Simulation summary

Si3CGe2 [P3m1, #156]; PET-OMat-S (machine-learned potential); volume per atom 17.7 Å3/atom
ScNbSb2Cl2 [P-6m2, #187]; MS2; density of states N(E) averaged over approximately E_F ± 0.2 eV 0.728 states/eV per atom
SrCuOS [Cmcm, #63]; GGA-PBE; volume per atom 19.6 Å3/atom
GeSiO4 [C2], -2.4% biaxial strain in the (001) plane; GGA-PBE; cell parameter a 4.923 angstrom; b lattice parameter 8.770 angstrom; cell length c 8.594 angstrom; theoretical density 2.949 g/cm³; average distance from each atom to its closest neighbor 1.657 angstrom; minimum distance from Ge to its nearest neighbors 1.742 angstrom
Y4PO4I [C2/m]; MACE-MPA-0 (machine-learned potential); G_VRH 36.18 GPa; polycrystalline Young's modulus (Hill) 94.52 GPa; ν (Hill average) 0.306; polycrystalline longitudinal sound velocity 5.027 km s⁻¹; shear sound speed (polycrystalline) 2.656 km s⁻¹; elastic-constant Debye temperature T_D 333.1 K
CrInF5 [Immm, #71]; GGA-PBEsol; density of states N(E) averaged over approximately E_F ± 0.2 eV 0.156 states/eV per atom; spin polarization near E_F 99.96 %; maximum local spin moment 3.468 μB
TiPtSi [F-43m, #216], biaxially strained by -1.6% in the (001) plane; revPBE; strain energy 5.475 meV/atom; mean in-plane stress σ_∥ (positive = tensile) -3.137 GPa
LuMnNi4In2 [R-3m, #166], biaxially strained by +1.6% in the (0001) plane; PET-OMat-S (machine-learned potential); volume per atom 15.5 Å3/atom
Na2Zn [I4/mcm, #140]; GGA-PBE; lowest q = 0 optical phonon frequency ν_opt (minus sign if imaginary) 76.37 1/cm
Mg4As2O9 [P-3c1, #165], biaxially strained by -1.2% in the (0001) plane; PET-OMAD-S (machine-learned potential); strain energy 3.396 meV/atom; mean in-plane stress σ_∥ (positive = tensile) -4.606 GPa
WMoS3Se [P3m1, #156], uniaxial [1-100] strain of +3%, laterally clamped; PBE+D3(BJ) (remark: doubtful); m_e* 0.62 m0
beta-cristobalite SiO2 [I-42d, #122], at 7.5 GPa; GGA-PBEsol (remark: doubtful: it relaxed to a cell whose proportions differ from the given one's by over 8%); volume per atom 11.0 Å3/atom; vs measured: SiO2 (P3221) at ambient pressure: volume 13.03 Å³/atom (diffraction)